Simulation summary

At the GGA-PBE level, SnSi5C6 (P3m1) shows a formation energy of 0.00 eV/atom.
At the HSE06@PBE level, the (001) surface of AgAsO2 (C2) (12.6 Å film) shows a calculated band gap of 3.49 eV.
At the GGA-PBE level, a two-dimensional structure of InSb₃Se₄TeS (remark: doubtful: it includes the strain energy of another functional's geometry) shows an energy of mixing from InSb3Se4Te2 and InSb3Se4S2 as such sheets of 23.14 meV/atom.
According to MACE-MPA-0+D3(BJ) (machine-learned potential), BiSb₃Te₆ (No. 6) has a lowest optical phonon at the zone centre (negative if imaginary) of 46.19 cm⁻¹.
According to PBE+D3(BJ), a two-dimensional structure of Mo₃S₅Se (No. 8) (N = 2 layers) has a mean distance to the nearest neighbour of 2.412 Å, a height between the outermost atoms of 9.403 Å and a mean spacing of the layers of 6.091 Å.
According to PBEsol+D3, a two-dimensional structure of epsilon-gallium(II) telluride (N = 3 layers) has an electron affinity of 3.95 eV.
According to MS2, Mg₃NiF₈ (No. 10) (remark: doubtful: it includes the strain energy of another functional's geometry) has a formation energy of -3.08 eV/atom.
At the GGA-PBE level, the (100) surface of Pt2Si (I4/mmm) (7.9 Å film) shows a surface energy of 1.53 J/m2.
According to GGA-PBEsol, the (110) surface of HfCu (Pm-3m) (9.0 Å film) has a density of states within about 0.2 eV of the Fermi level of 1.194 states/eV per atom.
According to WC, a neutral Zn-on-Mg antisite defect in MgZn₂O₃ (No. 44) (in-plane biaxial strain of +1%, (100) orientation (pseudocubic {110}), 30-atom simulation cell) has a calculated widest gap near the Fermi level of 1.143 eV and a calculated gap between filled and empty levels of 1.143 eV. In the lab, MgZn2O3 (alloy, P63mc) shows a band gap of 3.99 eV (film, optical transmission).
According to PET-OMat-S+D3(BJ) (machine-learned potential), the ordered ZnS₀.₇₅Se₀.₂₅(112̄0) surface (No. 156) (3.8 Å slab) has a surface energy of 0.51 J/m2.
At the GGA-PBEsol level, the Hf₃CN₂(010) surface (No. 71) (9.1 Å slab) shows a work function of 2.39 eV.